Calculated properties

We ran PET-OMat-S (machine-learned potential) on orthorhombic CsLi₂Sb in Pmmn, no. 59 and found that its enthalpy of formation is -0.57 eV per atom. When RbSiH2 in C2 (+2% biaxial strain in the (100) plane) is calculated with DFT (r2SCAN), the εs is 5.6. When cubic Rb₂LiAsF₆ in Fm3̄m, no. 225 is calculated with PET-MAD-S 1.6 (machine-learned potential), the enthalpy of formation is -2.74 eV per atom. We ran DFT (r2SCAN) on zinc telluride ([111] axis strained uniaxially by +1.6%) (remark: without LO-TO splitting) and found that its highest phonon wavenumber at q = 0 (without LO–TO splitting) is 175 cm^-1. Experimentally, unstrained ZnTe (zinc blende, F-43m) has a highest zone-centre phonon of 177 cm⁻¹ (single crystal, 300 K, off-resonance Raman). When monoclinic In₂Al₃GaP₄Sb₂ in Cm, no. 8 is calculated with OFR2 (remark: doubtful: it includes the strain energy of another functional's geometry), the enthalpy of formation is -0.31 eV per atom. We ran r2SCAN+D4 on rhombohedral NaLi₄NBr₂ in R3̄m, no. 166 and found that its electron effective mass m* is 0.34 m₀. We ran hybrid DFT (HSE06) on Al6As5N in P31m and found that its calculated bandgap is 1.56 eV. We ran DFT (LDA) on rhombohedral Pb₄GeSe₂Te₃ in R3m, no. 160 (remark: doubtful: it includes the strain energy of another functional's geometry) and found that its enthalpy of formation is -0.36 eV per atom. We ran r2SCANh on tetragonal GeZr₃O₈ in I4̄2m, no. 121 (with the lattice vectors of HfZr₃O₈) and found that its calculated Eg^dir is 5.494 eV. When monoclinic Pt₂Te₂SeS in Pm, no. 6 is calculated with DFT (r2SCAN), the calculated bandgap is 0.00 eV. When cubic barium calcium tungsten oxide is calculated with DFT (PBEsol), the lowest optical phonon frequency at Γ (imaginary shown as negative) is -102.1 cm^-1, the average ε∞ is 4.587, the orientationally averaged refractive index in the long-wavelength limit is 2.142 and the Δn (ne − no) is 0.000. We ran r2SCAN+rVV10 on TaNb3Cr8 in P-4m2 and found that its D(E) averaged from about 0.4 eV below to about 0.4 eV above EF is 1.018 states/eV per atom. We ran hybrid DFT (HSE06) on cubic BaLaAl₂O₆ in Fm3̄m, no. 225 and found that its enthalpy of formation is -2.89 eV per atom. We ran DFT (r2SCAN) on monoclinic Ti₁₀CdIn in C2/m, no. 12 ([100] axis strained uniaxially by -2%) (remark: without LO-TO splitting) and found that its highest phonon wavenumber at q = 0 (without LO–TO splitting) is 266 cm^-1. When rhombohedral Ag₂PbSnCl₆ in R3, no. 146 is calculated with DFT (PBEsol), the K0 is 29 GPa. When tetragonal Ba₁₀CaLa in I4/mmm, no. 139 is calculated with MACE-MPA-0 (machine-learned potential) (remark: without LO-TO splitting), the highest phonon wavenumber at q = 0 (without LO–TO splitting) is 107 cm^-1. We ran hybrid DFT (HSE06) on hexagonal titanium(II) oxide in P6̄2m, no. 189 and found that its calculated bandgap is 0.00 eV. When B19 MoIr in Pmma (-2% uniaxial strain along [001]) is calculated with DFT (PBEsol), the D(E) averaged from about 0.2 eV below to about 0.2 eV above EF is 0.647 states/eV per atom, the mean Fermi velocity ⟨vF⟩ is 5.941 10⁵ m/s and the axial stress under uniaxial loading (tensile positive) is -10.97 GPa. When tetragonal Pt₂AuAg₃ in P4/mmm, no. 123 (under 3 GPa) is calculated with vdW-DF-C09, the mean atomic volume is 16.0 Å^3/atom. When monoclinic TaSn₃S₅Te₂Se in Pm, no. 6 is calculated with DFT (r2SCAN) (remark: doubtful: it includes the strain energy of another functional's geometry), the ΔH_mix relative to TaSn₃S₅Se₃ (Pm) and TaSn₃S₅Te₃ (Pm) is 4.834 meV/atom. When Mo4TeSSe6 in Cm is calculated with DFT (LDA) (remark: doubtful: it includes the strain energy of another functional's geometry), the enthalpy of formation is -0.70 eV per atom. When orthorhombic PdNi₂AgCu₂ in Cmmm, no. 65 is calculated with DFT (r2SCAN), the mean atomic volume is 14.9 Å^3/atom. We ran HISS on hexagonal Sr₃ZnMg₃Si₂ in P6̄2m, no. 189 and found that its D(E) averaged from about 0.2 eV below to about 0.2 eV above EF is 0.583 states/eV per atom. When BaZnO2 in Cmcm is calculated with DFT (PBEsol), the enthalpy of formation is -2.10 eV per atom. We ran AM05 on Ti2Ni3Al in P4/mmm (on the lattice of Ti2Ru3Al) and found that its D(E) averaged from about 0.2 eV below to about 0.2 eV above EF is 1.151 states/eV per atom. We ran hybrid DFT (HSE06) on tetragonal MgNi in P4/mmm, no. 123 and found that its mean atomic volume is 13.7 Å^3/atom. We ran DFT (PBEsol) on cubic CsRbTe in F4̄3m, no. 216 and found that its mean atomic volume is 53.5 Å^3/atom. When W2Mo in P4/mmm is calculated with DFT (r2SCAN), the mean atomic volume is 15.8 Å^3/atom. We ran sX-LDA on cubic ScRhZn₄ in F4̄3m, no. 216 (+2.4% strain along [001], no Poisson relaxation) and found that its calculated Eg^dir is 0.596 eV. When TiPdSi in F-43m is calculated with DFT (LDA), the mean atomic volume is 16.0 Å^3/atom. We ran DFT (r2SCAN) on trigonal CaRhPtO₆ in P312, no. 149 and found that its density is 6.272 g/cm³, its mean NN distance is 1.996 angstrom, its lattice constant a is 5.180 angstrom, its lattice constant c is 4.946 angstrom and its ⟨d⟩ from the Rh site to its 6 NNs is 1.946 angstrom. We ran DFT (r2SCAN) on orthorhombic Ti₄ZnCoN₂ in Amm2, no. 38 (+2.4% equibiaxial strain in (010), other strain components zero) and found that its lowest optical phonon frequency at Γ (imaginary shown as negative) is -57.23 cm^-1.